When neutral interstitial oxygen (O_i) in In2Al5AsSb6 [Imm2] (28 atoms/cell) is calculated with HSE, the calculated widest band gap in the vicinity of the Fermi level is 1.309 eV and the calculated highest occupied to lowest unoccupied eigenvalue gap is 1.309 eV. We ran HSE on a phosphorus atom occupying an arsenic lattice site (P_As) (5-fold site) in LaAs5 [P21/m] (1/30 substitution) and found that its calculated widest band gap in the vicinity of the Fermi level is 0.214 eV and its calculated highest occupied to lowest unoccupied eigenvalue gap is 0.214 eV. When ReSTe [F-43m] is calculated with r²SCAN+D3(BJ)-ATM, the calculated widest band gap in the vicinity of the Fermi level is 0.277 eV and the calculated highest occupied to lowest unoccupied eigenvalue gap is 0.277 eV. When a gallium atom occupying a titanium lattice site (Ga_Ti) in ordered BaZr0.5Ti0.5O3 [Fm-3m] (1/4 substitution) is calculated with HSE (remark: doubtful: the moment doesn't fit the electron count, so bands are partly filled on this k-mesh), the calculated widest band gap in the vicinity of the Fermi level is 3.647 eV, the calculated highest occupied to lowest unoccupied eigenvalue gap is 0.000 eV, the net spin magnetization integrated over the cell is 0.500 μ_B and the maximum local spin moment is 0.066 μ_B. Experiment gives undoped BaZr0.5Ti0.5O3 (alloy, Pm-3m) a band gap of 3.3 eV (diffuse reflectance). When a neutral sulfur-on-selenium antisite defect (S_Se) (site 1 of 2) in Cd6SSe5 [P31m] (36 atoms/cell) is calculated with HISS+SOC, the calculated widest band gap in the vicinity of the Fermi level is 1.954 eV and the calculated highest occupied to lowest unoccupied eigenvalue gap is 1.954 eV. When a neutral vacant gallium site (Va_Ga) (site 2 of 2) in ordered In0.25Ga0.5Al0.25P [P1] (48 atoms/cell) is calculated with HSE, the calculated widest band gap in the vicinity of the Fermi level is 1.927 eV and the calculated highest occupied to lowest unoccupied eigenvalue gap is 0.000 eV. When an indium atom occupying a gallium lattice site (In_Ga) (site 1 of 4) in Ga4Al4NP7 [P1] (1/8 substitution) is calculated with DSH, the calculated widest band gap in the vicinity of the Fermi level is 1.087 eV and the calculated highest occupied to lowest unoccupied eigenvalue gap is 1.087 eV. We ran WC on a neutral vacant fluorine site (Va_F) (next to 1 Ca, 8 F, 2 La and 1 Na) in NaCaLaF6 [P3] (27 atoms/cell) and found that its calculated widest band gap in the vicinity of the Fermi level is 5.326 eV and its calculated highest occupied to lowest unoccupied eigenvalue gap is 0.845 eV. When a nitrogen atom occupying an oxygen lattice site (N_O) (site 2 of 4) in JBW zeolite SiO2 (1/24 substitution) is calculated with HSE, the calculated widest band gap in the vicinity of the Fermi level is 3.425 eV, the calculated highest occupied to lowest unoccupied eigenvalue gap is 2.872 eV, the net spin magnetization integrated over the cell is 1 μ_B and the maximum local spin moment is 0.610 μ_B. As measured, undoped SiO2 (α-quartz, P3121) has a band gap of 8.9 eV. We ran MN15 on Br substituting for Cl (3-fold site) in Na2Mn3Cl8 [R-3m] (1 in 16) and found that its calculated widest band gap in the vicinity of the Fermi level is 6.508 eV, its calculated highest occupied to lowest unoccupied eigenvalue gap is 6.508 eV, its net spin magnetization integrated over the cell is 30 μ_B and its maximum local spin moment is 4.583 μ_B. We ran HSE on a lutetium atom occupying a barium lattice site (Lu_Ba) in orthorhombic BaSiO3 (12.5% Lu doping) and found that its calculated widest band gap in the vicinity of the Fermi level is 5.486 eV and its calculated highest occupied to lowest unoccupied eigenvalue gap is 0.000 eV. When m-LaVO4 is calculated with HISS, the calculated widest band gap in the vicinity of the Fermi level is 6.002 eV and the calculated highest occupied to lowest unoccupied eigenvalue gap is 6.002 eV. Experiment gives it an optical gap of 3.4 eV (roughly, from a Tauc plot that assumes an indirect gap, at room temperature, by diffuse reflectance, on a polycrystal). We ran LDA on a gallium atom occupying a titanium lattice site (Ga_Ti) in TiWO5 [Pmm2] (25% Ga doping) and found that its calculated widest band gap in the vicinity of the Fermi level is 0.480 eV and its calculated highest occupied to lowest unoccupied eigenvalue gap is 0.000 eV. When Ti substituting for In (site 3 of 7) in In7AlP2Sb6 [Pm] (1 in 14) is calculated with HISS, the calculated widest band gap in the vicinity of the Fermi level is 0.498 eV, the calculated highest occupied to lowest unoccupied eigenvalue gap is 0.498 eV, the net spin magnetization integrated over the cell is 1 μ_B and the maximum local spin moment is 0.941 μ_B. We ran AK13 on a germanium atom occupying a gallium lattice site (Ge_Ga) (site 2 of 2) in In2GaN3 [R3] (1/8 substitution) and found that its calculated widest band gap in the vicinity of the Fermi level is 0.722 eV and its calculated highest occupied to lowest unoccupied eigenvalue gap is 0.000 eV. We ran HSE on a neutral Pb vacancy (site 2 of 4) in Pb4Sn2Se5Te [P3m1] (36-atom cell) and found that its calculated widest band gap in the vicinity of the Fermi level is 0.532 eV. We ran HSE on a neutral vacant zinc site (Va_Zn) in ZnIn2GeO6 [C2/m] (40 atoms/cell) (remark: doubtful: the run may have ended in a false, metastable or unconverged electronic or spin state) and found that its calculated widest band gap in the vicinity of the Fermi level is 2.496 eV and its calculated highest occupied to lowest unoccupied eigenvalue gap is 0.000 eV. When Rb2CaZn2S4 [C2/m] is calculated with r²SCAN+D3(BJ), the calculated widest band gap in the vicinity of the Fermi level is 2.982 eV and the calculated highest occupied to lowest unoccupied eigenvalue gap is 2.982 eV. We ran DD-RSH-CAM on a lead atom occupying a sodium lattice site (Pb_Na) in NaMgLaWO6 [C2/m] (1/4 substitution) and found that its calculated widest band gap in the vicinity of the Fermi level is 3.945 eV, its calculated highest occupied to lowest unoccupied eigenvalue gap is 0.000 eV, its net spin magnetization integrated over the cell is 1 μ_B and its maximum local spin moment is 0.235 μ_B. When YGaSe2 [R-3m] is calculated with HSE, the calculated widest band gap in the vicinity of the Fermi level is 1.062 eV and the calculated highest occupied to lowest unoccupied eigenvalue gap is 1.062 eV. When MgH4O2I2 [C2/m] is calculated with GW (G0W0 from r²SCAN), the calculated widest band gap in the vicinity of the Fermi level is 6.263 eV and the calculated highest occupied to lowest unoccupied eigenvalue gap is 6.263 eV. We ran HSE on Cl substituting for Br (site 1 of 5) in CsHf2Br9 [P2/c] (5.56% Cl) and found that its calculated widest band gap in the vicinity of the Fermi level is 4.321 eV and its calculated highest occupied to lowest unoccupied eigenvalue gap is 4.321 eV. When Y substituting for Bi in GeBi2Te4 [R-3m] (12.5% Y) is calculated with rVV10, the calculated widest band gap in the vicinity of the Fermi level is 0.722 eV and the calculated highest occupied to lowest unoccupied eigenvalue gap is 0.722 eV. As measured, undoped GeBi2Te4 (R-3m) has a band gap of 0.2 eV. When Li substituting for Hg in MgHgSe2 [P21/m] (25% Li) is calculated with HSE, the calculated widest band gap in the vicinity of the Fermi level is 0.980 eV and the calculated highest occupied to lowest unoccupied eigenvalue gap is 0.000 eV. When a selenium atom occupying an oxygen lattice site (Se_O) in rutile PbO2 (1/16 substitution) is calculated with HSE12, the calculated widest band gap in the vicinity of the Fermi level is 0.464 eV and the calculated highest occupied to lowest unoccupied eigenvalue gap is 0.464 eV. When undoped PbO2 (β, P42/mnm) is measured, the optical gap is 1.7 eV. When a germanium atom occupying an oxygen lattice site (Ge_O) (site 1 of 3) in alpha-MoO3 (8.33% Ge doping) is calculated with HSE (remark: doubtful), the calculated widest band gap in the vicinity of the Fermi level is 1.335 eV, the net spin magnetization integrated over the cell is 0.125 μ_B and the maximum local spin moment is 0.097 μ_B. Experimentally, undoped MoO3 (Pnma) has an optical gap of 3.05 eV. We ran TPSSh on an indium atom occupying a silver lattice site (In_Ag) in orthorhombic AgCNS (1/8 substitution) and found that its calculated widest band gap in the vicinity of the Fermi level is 3.453 eV and its calculated highest occupied to lowest unoccupied eigenvalue gap is 3.453 eV. As measured, AgCNS (C2/c) has a band gap of 3.4 eV (powder, nanostructure, diffuse reflectance). When K2HfTeO6 [Fm-3m] is calculated with rSCAN, the calculated widest band gap in the vicinity of the Fermi level is 3.089 eV and the calculated highest occupied to lowest unoccupied eigenvalue gap is 3.089 eV. When Sb substituting for Se (site 1 of 4) in Cd3Zn5S4Se4 [P3m1] (1 in 12) is calculated with GAM, the calculated widest band gap in the vicinity of the Fermi level is 0.442 eV and the calculated highest occupied to lowest unoccupied eigenvalue gap is 0.000 eV. When ordered In0.125Ga0.875P0.625As0.375 [Cm] is calculated with r²SCAN+rVV10, the calculated widest band gap in the vicinity of the Fermi level is 1.529 eV and the calculated highest occupied to lowest unoccupied eigenvalue gap is 1.529 eV. When a manganese atom occupying an iron lattice site (Mn_Fe) in double perovskite Ca2FeSbO6 (1/4 substitution) is calculated with DD-PBE0 (remark: not the ground state), the calculated widest band gap in the vicinity of the Fermi level is 2.131 eV, the calculated highest occupied to lowest unoccupied eigenvalue gap is 2.131 eV, the net spin magnetization integrated over the cell is 19 μ_B and the maximum local spin moment is 4.118 μ_B. We ran HSEsol on Ga2AsSb [Pmn21] and found that its calculated widest band gap in the vicinity of the Fermi level is 0.787 eV and its calculated highest occupied to lowest unoccupied eigenvalue gap is 0.787 eV. Experiment gives GaAs0.5Sb0.5 (alloy, F-43m) a band gap of 0.81 eV.